zinc-blende BeS (F-43m) / LDA / theoretical E_g^dir: 5.461 eV
cristobalite-type BPO4 (I-4), +1% biaxial strain in the (001) plane / LDA / theoretical E_g^dir: 7.979 eV
GaAl2N3 (I-4m2) / PBE / theoretical E_g^dir: 3.277 eV; vs experiment: GaAl2N3 (alloy, P63mc): band gap 4.87 eV (film, optical transmittance and reflectance)
rock-salt strontium sulphide / PBE+SOC / theoretical E_g^dir: 2.843 eV; vs experiment: smallest direct gap 4.83 eV (NaCl type, single crystal, 2 K, direct gap at X point)
cubic diamond (carbon), (001) biaxial strain, ε = -0.8% / RPBE / theoretical E_g^dir: 5.502 eV; vs experiment: unstrained C (diamond, Fd-3m): smallest direct gap 7.02 eV (single crystal, 295 K, type IIb, optical)
InBN2 (P-4m2), under biaxial strain of +1% in the (110) plane, other dimensions fixed / GW (G0W0@PBE) / theoretical E_g^dir: 1.425 eV
SrHgO2 (R-3m), (0001) biaxial strain, ε = -0.75% / GLLB-SC / theoretical E_g^dir: 5.107 eV
AlB3N4 (P-43m) / SCAN / theoretical E_g^dir: 4.141 eV